Task: estimate the DFT (r2SCAN) result for Ge2STe (Cm) (-2% biaxial strain in the (001) plane).
Answer: volume 24.2 Å³ per atom

Task: estimate the PBE+D3(BJ) result for Al2Se2Te (R3m, no. 160).
Answer: formation energy -0.60 eV per atom

Q: What does MACE-MPA-0 (machine-learned potential) give for Sn5Si9 (R3m, no. 160)?
A: The formation energy is 0.15 eV per atom.

Q: What does DFT (PBE) give for Cu3AsP2Cl2 (Fmm2, no. 42) (P = 6 GPa)?
A: The lattice constant a is 6.225 Å, the lattice constant b is 8.062 Å, the lattice constant c is 11.90 Å, the density is 4.431 g/cm³, the mean distance to the nearest neighbour is 2.251 Å and the shortest distance from As to its first shell of neighbours is 2.295 Å.

Task: estimate the DFT (PBE) result for ZrMoN2 (P-3m1, no. 164) (under biaxial strain of +1% in the (11-20) plane).
Answer: strain normal to the (11-20) plane -0.689 %

Q: What does PET-OMat-S (machine-learned potential) give for LaScH6 (R-3m)?
A: The formation energy is -0.48 eV per atom.

Task: estimate the r²SCAN+rVV10 result for CdNiCl4 (C2/m, no. 12) (uniaxial strain ∥ [010]: +1.2%).
Answer: net magnetic moment 0.33 μB per atom

Task: estimate the PBE+SOC result for Se (Pm-3m, no. 221) (under biaxial strain of +2.4% in the (001) plane).
Answer: density of states within about 0.2 eV of the Fermi level 0.566 states/eV per atom and mean in-plane stress, positive in tension 2.643 GPa

Q: What does PBE+U give for MoV3O8 (Cm, no. 8) (P = 9 GPa)?
A: The calculated band gap is 0.00 eV.

Task: estimate the MACE-MPA-0 (machine-learned potential) result for ZrSiO4 (Cmmm, no. 65) (P = 12 GPa).
Answer: lowest optical phonon at the zone centre (negative if imaginary) 95.12 cm⁻¹

Task: estimate the DFT (PBEsol) result for GaAl3As3Bi (R3m).
Answer: shear modulus (Hill average) 31.25 GPa, Young's modulus (Hill average) 80.05 GPa, elastic constant C11 107.1 GPa, elastic constant C12 42.33 GPa, elastic constant C13 32.12 GPa and elastic constant C33 120.8 GPa

Task: estimate the DFT (PBEsol) result for Na2TaNbO6 (Pm, no. 6).
Answer: density 5.599 g/cm³, mean distance to the nearest neighbour 2.047 Å, lattice constant a 3.971 Å, lattice constant b 3.931 Å, lattice constant c 7.898 Å and β of the conventional cell 90.26 °

Q: What does DFT-LDA give for Cd5SeTe4 (I4/mmm, no. 139) (P = 3 GPa)?
A: The volume is 24.7 Å³ per atom.

Task: estimate the DFT (PBEsol) result for AuTa (P4/mmm, no. 123).
Answer: lowest optical phonon at the zone centre (negative if imaginary) 108.7 cm⁻¹

Q: What does DFT (PBE) give for beta-tridymite SiO2 (P63/mmc) (+0.8% biaxial strain in the (10-10) plane)?
A: The volume is 17.7 Å³ per atom.
As measured, unstrained SiO2 (P63/mmc) has a volume of 15.23 Å³/atom (diffraction).

Task: estimate the DFT-LDA result for YIn4N5 (I4/m, no. 87) (under biaxial strain of -0.75% in the (001) plane).
Answer: mean electron effective mass 0.11 electron masses